MoWAg2CuAl3 (No. 99), 1 + 1 superlattice
functional: r2SCAN
cell volume per atom: 15.2 Å³/atom

In$_{2}$GaAlSb$_{4}$ (Cm, monoclinic)
functional: LDA
cell volume per atom: 31.2 Å³/atom

WO3 (P63)
functional: LDA
cell volume per atom: 11.4 Å³/atom
lab value: WO3 (P21/c): volume = 13.24 Å³/atom (diffraction)

HfInN$_{2}$ (P4/mmm, tetragonal), superlattice with a 1 + 1 repeat
functional: rev-vdW-DF2
cell volume per atom: 12.6 Å³/atom

LaAg$_{2}$AlIn (I4mm, tetragonal), superlattice with a 3 + 3 repeat
functional: TM
cell volume per atom: 22.5 Å³/atom

cubic Laves phase TiCr$_{2}$
functional: r2SCAN+rVV10
cell volume per atom: 13.1 Å³/atom
lab value: TiCr2 (P63/mmc): volume = 14.05 Å³/atom (diffraction)

La$_{2}$TeSO$_{2}$ (C2/m, monoclinic), superlattice with a 4 + 4 repeat
functional: SevenNet-l3i5 (machine-learned potential)
cell volume per atom: 21.6 Å³/atom

LaSCl (P4/nmm, tetragonal)
functional: PET-OMat-S (machine-learned potential)
cell volume per atom: 23.9 Å³/atom
lab value: LaSCl (Pbcm): volume = 28.01 Å³/atom (diffraction)

TiNb (P$\bar{6}$m2, hexagonal), superlattice with a 3 + 3 repeat
functional: PET-MAD-S 1.6 (machine-learned potential)
cell volume per atom: 18.1 Å³/atom

AuAlS2 (P3m1)
functional: HSE06
cell volume per atom: 18.1 Å³/atom

NbAl (P4/mmm, tetragonal)
functional: PET-OMat-S (machine-learned potential)
cell volume per atom: 17.0 Å³/atom

Ba2ZrNbO6 (Pmma), 2 + 2 superlattice
functional: r2SCAN
cell volume per atom: 14.3 Å³/atom

orthorhombic LaTaO$_{4}$
functional: r2SCAN
cell volume per atom: 13.7 Å³/atom
lab value: volume = 13.72 Å³/atom (diffraction)

HfZrNi$_{2}$Ge$_{4}$ (P4mm, tetragonal)
functional: MACE-MPA-0 (machine-learned potential)
cell volume per atom: 16.2 Å³/atom

Ni3Pd3Cd2 (P-3m1), 2 + 2 superlattice
functional: HSE03
cell volume per atom: 14.9 Å³/atom

Ag$_{2}$SiTeSe$_{2}$ (Cmc2$_{1}$, orthorhombic)
functional: LDA
cell volume per atom: 24.9 Å³/atom

ZnCN2 (R-3m)
functional: PBEsol
cell volume per atom: 10.5 Å³/atom
lab value: ZnCN2 (I-42d): volume = 13.16 Å³/atom (293 K, diffraction)

Mo2Ni3Pt3 (R-3m), 1 + 1 superlattice
functional: EAM (force field)
cell volume per atom: 13.6 Å³/atom

SrLaNO (R3m, rhombohedral)
functional: BEEF-vdW
cell volume per atom: 18.6 Å³/atom

Hf$_{3}$N (R$\bar{3}$c, rhombohedral)
functional: PBEsol
cell volume per atom: 16.9 Å³/atom

Hf2CoIrNi2Si6 (R3m), 2 + 2 superlattice
functional: r2SCAN
cell volume per atom: 15.0 Å³/atom

Nb6TlIn (Pm-3), 1 + 1 superlattice
functional: SG4
cell volume per atom: 18.3 Å³/atom

ω-Ti
functional: r2SCAN
cell volume per atom: 17.0 Å³/atom
lab value: Ti (P63/mmc): volume = 17.66 Å³/atom (diffraction)

Rh$_{2}$AlIn (R$\bar{3}$m, rhombohedral), superlattice with a 2 + 2 repeat
functional: MACE-MPA-0 (machine-learned potential)
cell volume per atom: 15.3 Å³/atom